## Ir₂Rh (No. 71), (001) slab, film thickness 4.0 Å
HISS results
computed E_gap: 0.00 eV

## Ni₃Au₂In₂ (No. 166), (0001) slab, film thickness 6.7 Å
rMS-RPBEl results
computed E_gap: 0.00 eV

## Mo₂Se₃Te (No. 12)
r²SCAN+D3(BJ) results
computed E_gap: 0.80 eV
experiment: Mo2Se3Te (alloy, P63/mmc): optical gap = 1.42 eV (1 layer, photoluminescence peak)

## NbSiC₂ (No. 31), (100) slab, film thickness 7.9 Å
HSE06 results
computed E_gap: 0.00 eV

## Sc₂PN (No. 123)
PBEsol results
computed E_gap: 0.00 eV

## CoCu₃Al₄ (No. 123), (110) slab, film thickness 10.3 Å
HSE06 results
computed E_gap: 0.00 eV

## PdAsN (No. 198)
HSE06 results
computed E_gap: 0.41 eV

## Fe₄Pt₂Pd₃ (No. 12), (100) slab, film thickness 8.0 Å
HSE06 results
computed E_gap: 0.00 eV

## HfTiSi (No. 62)
r²SCAN+SOC results
computed E_gap: 0.00 eV

## Nb₂W₂Mo (No. 42), (010) slab, film thickness 6.8 Å
HISS results
computed E_gap: 0.00 eV

## HfIr₂In (No. 139), (100) slab, film thickness 6.4 Å
PBEsol results
computed E_gap: 0.00 eV

## Zr₄CSb₂As, (112̄0) surface slab, t ≈ 7 Å, outermost Sb atoms replaced with P
HSE06 results
computed E_gap: 0.00 eV

## Na₂AgCl₃ (No. 71)
PBEsol results
computed E_gap: 2.33 eV

## BaInSb (No. 62)
HSE06 results
computed E_gap: 0.00 eV

## K2AlF6, (10-10) film, about 10 Å thick (on the ordered crystal's own axes), with Rb for the outermost K
HSE06 results
computed E_gap: 0.00 eV

## Rb2NiH4, (100) film, about 9 Å thick (on the ordered crystal's own axes)
HSE12 results
computed E_gap: 3.24 eV

## EuNiGe3 (I4mm)
HSE06 results
computed E_gap: 0.00 eV
experiment: band gap = 0 eV (metallic, no gap)

## CaCo₂Sn₂ (No. 139), (101) slab, film thickness 11.7 Å
WC results
computed E_gap: 0.00 eV

## GdCuO₃ (No. 62)
HSE06 results
computed E_gap: 1.52 eV

## Pd₇In₃ (No. 12)
HSE06 results
computed E_gap: 0.00 eV

## Cd₄MgZnS₆ (No. 1)
GW (G0W0@r²SCAN) results
computed E_gap: 2.76 eV

## BaMg2PtAu (I4mm)
HSE06 results
computed E_gap: 0.00 eV

## Nb₂Te₃ (No. 11), (010) slab, film thickness 7.2 Å
optPBE-vdW results
computed E_gap: 0.00 eV

## Na₂PtS₂ (No. 36), (100) slab, film thickness 5.3 Å
HISS results
remark: doubtful: the k-mesh, or the interpolation on it, may be too coarse
computed E_gap: 0.27 eV

## HgGeS, (112̄0) surface slab, ≈9-Å-thick layer
HSE06 results
computed E_gap: 0.88 eV

## Co₂NiAl₅ (No. 107), (100) slab, film thickness 9.9 Å
PBEsol results
computed E_gap: 0.00 eV

## LaPdNiGe₂ (No. 129), (100) slab, film thickness 4.2 Å
r²SCAN results
computed E_gap: 0.00 eV

## Cu₃Si (No. 221), (111) slab, film thickness 4.2 Å
HSE06 results
computed E_gap: 0.00 eV

## Zr₄GaPN₂ (No. 187), (112̄0) slab, film thickness 8.3 Å
HSE06 results
computed E_gap: 0.00 eV

## UPt₃ (No. 194), (0001) slab, film thickness 9.9 Å
optB86b-vdW+SOC results
computed E_gap: 0.00 eV
experiment: bulk UPt3 (P63/mmc): band gap = 0 eV (a metal, no gap)

## SrRhZnIn (No. 160), (112̄0) slab, film thickness 6.6 Å
PBEsol results
computed E_gap: 0.00 eV

## Nb₆Mn₅Ru (No. 71), (001) slab, film thickness 19.4 Å
LDA results
computed E_gap: 0.00 eV